Computed values

| compound | space group | case | functional | remark | volume [Å³/atom] | observed |
|---|---|---|---|---|---|---|
| Mg2LaNi | Cmcm | - | BEEF-vdW | - | 22.8 | volume = 22.75 Å³/atom (diffraction) |
| orthorhombic Rh5Ta | Cmmm | - | DFT-r2SCAN | - | 14.2 | - |
| hexagonal GaNb4C2As | P-6m2 | under 3 GPa pressure | TM | - | 14.0 | - |
| C5H5ClIN | P21/m | - | r2SCAN+D4 | - | 14.1 | volume = 14.63 Å³/atom (295 K, diffraction) |
| orthorhombic InTi5 | Cmmm | -0.75% [010] uniaxial strain | PET-MAD-S 1.6 (machine-learned potential) | - | 17.8 | - |
| orthorhombic Hf7SiC2N2 | Pmm2 | - | DFT-PBEsol | - | 15.2 | - |
| triclinic Ga3In3NP4As | P1 | - | PET-OMAD-S+D3(BJ) (machine-learned potential) | - | 20.6 | - |
| monoclinic Ni4MnZrTe6 | Pm | - | r2SCAN+rVV10 | doubtful | 23.4 | - |
| cubic CdRuBa2O6 | Fm-3m | - | MACE-MPA-0 (machine-learned potential) | - | 15.0 | - |
| rhombohedral VMgO3 | R-3 | ferromagnetic order | r2SCAN+D3(BJ)-ATM | - | 9.8 | VMgO3 (Cmmm): volume = 13.88 Å³/atom (diffraction) |
| Rh2O3(II)-type Fe2O3 | Pbcn | +1% [100] uniaxial strain | rigid-ion Morse (force field) | - | 9.3 | unstrained Fe2O3 (R-3c): volume = 10.06 Å³/atom (diffraction) |
| BeHgGe2As4 | Ama2 | - | DFT-PBEsol | - | 22.3 | - |
| tetragonal InLa2O2 | I4/mmm | under biaxial strain of -1.6% in the (001) plane | DFT-PBEsol | - | 23.0 | - |
| Y2CoIr2Au | C2/m | - | HISS | - | 18.0 | - |
| orthorhombic SnHfCd2Cu4S8 | Amm2 | -0.8% [100] uniaxial strain | DFT-PBEsol | - | 20.6 | - |
| monoclinic ScSe2 | C2/m | - | PET-MAD-S 1.6 (machine-learned potential) | - | 24.6 | - |
| rhombohedral In2BaO4 | R-3m | - | MACE-MPA-0+D3(BJ) (machine-learned potential) | - | 17.4 | In2BaO4 (P21/c): volume = 14.68 Å³/atom (diffraction) |
| rhombohedral MoLi6O6 | R-3 | - | DFT-HSE06 | - | 9.3 | - |
| CaNb2O6 | C2/m | - | DFT-PBEsol | - | 13.6 | CaNb2O6 (Pbcn): volume = 12.41 Å³/atom (diffraction) |
| β-WB | Cmcm | - | PET-OMAD-S (machine-learned potential) | - | 10.3 | WB (I41/amd): volume = 10.27 Å³/atom (diffraction) |
| MgPb2Sn2Te5 | R3m | - | DFT-PBEsol | - | 31.0 | - |
| tetragonal ordered PbS0.4Se0.2Te0.4 | I4mm | under biaxial strain of +1.6% in the (110) plane | MACE-MPA-0 (machine-learned potential) | - | 32.6 | - |
| tetragonal Al3Co2Fe2Si | P4/mmm | - | SevenNet-0 (machine-learned potential) | - | 11.4 | - |
| Sc4SSeTe4 | R3m | - | r2SCAN+rVV10 | - | 27.3 | - |
| PtPdAuGa | P4mm | - | vdW-DF2 | - | 17.6 | - |
| monoclinic ordered Y3Ag2Al0.5Ga0.5 | C2/m | under biaxial strain of +1.6% in the (010) plane | DFT-PBEsol | - | 23.3 | - |
| CdCu2ZnO4 | Pmmm | - | rev-vdW-DF2 | - | 12.2 | - |
| Zr5S4 | I4/m | at 20 GPa | DFT-r2SCAN | - | 17.4 | - |
| rhombohedral SnGe12Si | R3m | under 4 GPa pressure | DFT-r2SCAN | - | 22.3 | - |
| NiAg4 | I4/mmm | - | DFT-PBEsol | - | 15.3 | - |
| tetragonal Ni3Fe2V | P4/mmm | - | DFT-PBEsol | - | 11.0 | - |
| tetragonal Ga2Pt2La | P4/nmm | - | HSEsol | - | 18.9 | - |